Compound, Space group, expt., Functional, Remark, Result
UBi, Fm-3m, ordered moment = 3 μB (for U), LDA, -, elastic tensor component C12 6.81 GPa; elastic tensor component C44 3.97 GPa; maximum local spin moment 2.324 μ_B; polycrystalline Poisson's ratio ν (Hill average) 0.351
MoFe3, Pm-3m, -, r2SCAN, doubtful, elastic tensor component C12 197.7 GPa; elastic tensor component C44 127.7 GPa; maximum local spin moment 1.819 μ_B; polycrystalline Poisson's ratio ν (Hill average) 0.359; polycrystalline longitudinal elastic wave velocity v_l 5.799 km/s; shear sound speed (polycrystalline) 2.721 km/s
SmCsSe2, R-3m, -, PBEsol, -, elastic tensor component C12 20.42 GPa; elastic tensor component C13 22.86 GPa; elastic tensor component C33 62.07 GPa; elastic tensor component C44 20.09 GPa; maximum local spin moment 5.318 μ_B; polycrystalline Poisson's ratio ν (Hill average) 0.295
CoNi2Li, "P4/mmm, no. 123", -, PBEsol, -, elastic tensor component C12 19.11 GPa; elastic tensor component C13 78.08 GPa; elastic tensor component C33 138.4 GPa; elastic tensor component C44 74.42 GPa; maximum local spin moment 1.581 μ_B; MAE (positive for easy axis) -0.019 meV/atom